Calculated properties

- silica, (001)-oriented film, slab thickness of about 9 Å: HSEsol calculated minimum vertical band gap 5.228 eV
- orthorhombic cesium lead bromide(0 1 0) (Pnma, #62), t_film = 4.5 Å: HSE calculated minimum vertical band gap 4.697 eV
- SiGeO4 (I41md): GGA-PBEsol calculated minimum vertical band gap 3.006 eV
- Ge₂Si₃(0 0 1) (C2/m, #12), film thickness: 10.7 Å, termination: H: GGA-PBEsol calculated minimum vertical band gap 1.257 eV
- yttrium hafnate (C2/m, #12): GGA-PBEsol calculated minimum vertical band gap 4.485 eV
- RbAgHfTe₃(0 1 0) (P2₁/m, #11), t_film = 8.3 Å: HSEsol calculated minimum vertical band gap 1.898 eV
- InGaSeTe (R3m, #160), 2D sheet, 2L: GGA-PBEsol calculated minimum vertical band gap 1.065 eV
- AgLiS (Cmcm): LDA calculated minimum vertical band gap 1.946 eV
- CdI2-type tin diselenide, 2D sheet, 2L: HSEsol calculated minimum vertical band gap 1.542 eV; vs measured: bulk SnSe2 (P-3m1): smallest direct gap = 1.62 eV (optical measurement)
- GeSi₃(112̄0) (R3m, #160), film thickness: 5.8 Å, termination: H: HSE06@PBE calculated minimum vertical band gap 2.141 eV
- indium arsenide, (110)-oriented film, ~9 Å thick, outermost As replaced by P: HSE06@PBE calculated minimum vertical band gap 1.308 eV
- GaAlS₃(0 0 1) (C2/m, #12), t_film = 20.3 Å: AM05 calculated minimum vertical band gap 1.640 eV
- Bi2Te3 (R-3m), sheet, 1 layer: GLLB-SC calculated minimum vertical band gap 2.084 eV; vs measured: bulk Bi2Te3 (R-3m): smallest direct gap = 0.18 eV
- monoclinic aluminum niobate(1 0 0), t_film = 11.6 Å: HSE06@PBE calculated minimum vertical band gap 5.447 eV
- GeSb₂Se₂Te₂ (R3m, #160), 2D sheet, 1-layer: SCAN calculated minimum vertical band gap 0.832 eV
- Al₂NP(112̄0) (R3m, #160), t_film = 8.6 Å: HSE calculated minimum vertical band gap 1.788 eV
- In₂GaAl₂P₅(112̄0) (R3m, #160), t_film = 6.0 Å: r2SCAN0+D4 calculated minimum vertical band gap 2.134 eV
- MgHgSeTe (R3m), (11-20) surface, 11.1 Å film: HSE calculated minimum vertical band gap 1.725 eV
- In₃Se₂S (Cm, #8), 2D sheet, 2L: HSE06@PBE calculated minimum vertical band gap 1.873 eV
- scheelite-type strontium molybdate(0 0 1) (I4₁/a, #88), t_film = 12.2 Å: PBE0@PBE calculated minimum vertical band gap 6.207 eV
- 9R-ZnS (R3m), (11-20) surface, 5.7 Å film: HSE calculated minimum vertical band gap 3.945 eV; vs measured: bulk ZnS (sphalerite, F-43m): band gap = 3.6 eV
- CsI3 (Pnma), (001) surface, 5.0 Å film: HSE06@PBE calculated minimum vertical band gap 3.023 eV; vs measured: bulk CsI3 (Pnma): band gap = 1.79 eV (single crystal)
- CsRbFCl(1 1 0) (P4mm, #99), t_film = 12.6 Å: HSE03 calculated minimum vertical band gap 5.638 eV
- InGa₂P₃(0 1 0) (Imm2, #44), t_film = 5.9 Å: GGA-PBEsol calculated minimum vertical band gap 0.828 eV
- layered hexagonal aluminum nitride(0001), t_film = 6.3 Å: LDA calculated minimum vertical band gap 3.827 eV; vs measured: AlN (F-43m): smallest direct gap = 5.93 eV (film, spectroscopic ellipsometry)
- beta-Li2SO4 (P21/c): GGA-PBEsol calculated minimum vertical band gap 6.150 eV
- CdZnSSe (R3m, #160): HSE06@PBE calculated minimum vertical band gap 1.387 eV; vs measured: Cd0.5Zn0.5S0.5Se0.5 (wurtzite, P63mc): band gap = 2.43 eV (film, 300 K, optical transmission)
- In2AsSb (P3m1), (11-20) surface, 6.8 Å film: HSEsol calculated minimum vertical band gap 1.544 eV; vs measured: InAs0.50Sb0.50 (alloy, zinc blende, F-43m): band gap = 0.11 eV (film, 5 K, magneto-infrared transmission)
- baddeleyite-type TaNO: rVV10 calculated minimum vertical band gap 2.178 eV; vs measured: smallest direct gap = 2.67 eV (powder, optical)
- potassium hydride (Fm3̄m, #225): HSE calculated minimum vertical band gap 4.525 eV
- TaNbO₅ (Cm, #8): PBE0@PBE calculated minimum vertical band gap 5.555 eV
- PbCdTe2 (R-3m), (10-10) surface, 7.8 Å film: HSE calculated minimum vertical band gap 1.427 eV